Calculated properties

Within PBEsol, a sheet of SnSSe (-1.6% biaxial strain in its plane) is found to have a theoretical lowest direct bandgap of 1.364 eV.

Within HSE06, BaSr2Zn3O6 (C2) is found to have a theoretical lowest direct bandgap of 4.036 eV.

thortveitite-type magnesium pyroarsenate (C2/m) was studied in r2SCAN, where its theoretical lowest direct bandgap equals 3.913 eV.

Within vdW-DF2, K2HgF2Cl2 (I4/mmm) is found to have a theoretical lowest direct bandgap of 3.099 eV.

Within rVV10, Mo2 S1 Se3 (P-3m1) is found to have a theoretical lowest direct bandgap of 1.284 eV.

As measured, BP (F-43m) has a smallest direct gap of 4.25 eV (film, photo- and electroreflectance). Within r2SCAN, boron phosphide (P-6m2) ((0001) plane strained biaxially by -1%) is found to have a theoretical lowest direct bandgap of 0.959 eV.

tetragonal perovskite lead titanate ((001) plane strained biaxially by +2.4%) was studied in HSE06, where its theoretical lowest direct bandgap equals 3.075 eV.

Within r2SCAN, Ge1 Se1 Sn1 Te1 (R3m) is found to have a theoretical lowest direct bandgap of 0.534 eV.

In experiments on GeO2 (rutile, P42/mnm), the band gap is 4.68 eV. Within r2SCAN, germanium dioxide (C222_1) is found to have a theoretical lowest direct bandgap of 4.187 eV.

Hf3 O8 Zr1 (C222) was studied in HSE06@PBE, where its theoretical lowest direct bandgap equals 6.242 eV.

Within r2SCAN, Ag1 Bi1 F4 (Cmmm) is found to have a theoretical lowest direct bandgap of 1.759 eV.

Within HSE06, lithium hydrosulfide (Ama2) (sheared by +2.25% between the [001] and [010] axes) is found to have a theoretical lowest direct bandgap of 4.626 eV.